Computed values

Q: What does r2SCAN give for K4TcO4 (C2/m)?
A: The volume per atom is 19 Å³ per atom.

Q: What does r2SCAN give for Sr2Zn3In5 (P-4m2)?
A: The volume per atom is 25 Å³ per atom.

Task: estimate the r²SCAN+rVV10 result for C21H16O (P-1).
Answer: volume per atom 9 Å³ per atom

Q: What does r2SCAN give for KOsF8 (P4/nmm)?
A: The volume per atom is 13 Å³ per atom.

Q: What does r2SCAN give for Zr6NS (R32)?
A: The volume per atom is 20 Å³ per atom.

Task: estimate the r²SCAN+rVV10 result for Cs4US5 (I4).
Answer: volume per atom 36 Å³ per atom

Q: What does r2SCAN give for FeCr2SeS3 (Imm2)?
A: The volume per atom is 18 Å³ per atom.

Task: estimate the r2SCAN result for YScPtAg (P4mm).
Answer: volume per atom 21 Å³ per atom

Q: What does r2SCAN give for Ce3WN6 (Cmc2_1)?
A: The volume per atom is 15 Å³ per atom.

Q: What does r2SCAN give for Hf5Rh6Pd (Immm)?
A: The volume per atom is 17 Å³ per atom.

Task: estimate the r2SCAN result for MgNiAs (P4/nmm).
Answer: volume per atom 15 Å³ per atom

Q: What does r²SCAN+rVV10 give for Ca5Sn2As6 (Pbam)?
A: The volume per atom is 25 Å³ per atom.

Task: estimate the r2SCAN result for Cs2Na2B10O17 (C2/c).
Answer: volume per atom 12 Å³ per atom
In experiments on Cs2Na2B10O17 (C2/c), the volume is 12.22 Å³/atom (diffraction).

Task: estimate the r²SCAN+rVV10 result for Cs3RbCu2P2 (Pm).
Answer: volume per atom 31 Å³ per atom

Q: What does r2SCAN give for Ti2MnCo9 (R3m)?
A: The volume per atom is 12 Å³ per atom.

Q: What does r2SCAN give for Sc3PtAl3Si2 (P-62m)?
A: The volume per atom is 17 Å³ per atom.